First-principles data

AM05 run on InLiO2 (No. 194), in the YLiO2 lattice finished: computed band-gap energy = 1.51 eV; vs experiment: unstrained InLiO2 (tetragonal, I41/amd): band gap = 4.0 eV (powder, UV-vis diffuse reflectance)
DFT-r2SCAN run on Mn2Al3Ga3 (No. 10) (remark: doubtful: it includes the strain energy of another functional's geometry) finished: E_f = -0.11 eV per atom